tetragonal TaRu; DFT-PBEsol; mass density 15.12 g/cm^3; mean nearest-neighbour (NN) spacing 2.727 Å; cell length a 3.029 Å; lattice parameter c 3.376 Å; ⟨d_NN⟩ (Ta site, 14-fold coordination) 2.906 Å; vs expt.: density = 14.83 g/cm³ (L1_0), a = 3.155, c = 3.206 Å (diffraction)
α-quartz silica (P3221, No. 154), +1.2% biaxial strain parallel to (0001); DFT-PBEsol (remark: without LO-TO splitting); top zone-centre optical mode 1144 cm-1; vs expt.: unstrained SiO2 (P3221): highest zone-centre phonon = 1157 cm⁻¹ (1.5 K, infrared reflectivity fit)
Ni2MgGe (nickel magnesium germanide) (Fm-3m, No. 225); MACE-MPA-0 (machine-learned potential); mean atomic volume 13.0 Å³ per atom
MnP-type platinum silicide; PET-OMAD-S (machine-learned potential); mean atomic volume 14.9 Å³ per atom; vs expt.: volume = 14.95 Å³/atom (diffraction)